Computed values

Calculations on B2 IrAl ([001] axis strained uniaxially by +1.5%) with MS2 yield a volume of 13 Å³/atom.

With PBEsol, we obtain for Heusler MnCo2Si (space group Fm-3m) ((001) plane strained biaxially by +1.6%) a volume of 11 Å³/atom. When unstrained MnCo2Si (Fm-3m) is measured, the volume is 11.09 Å³/atom (diffraction).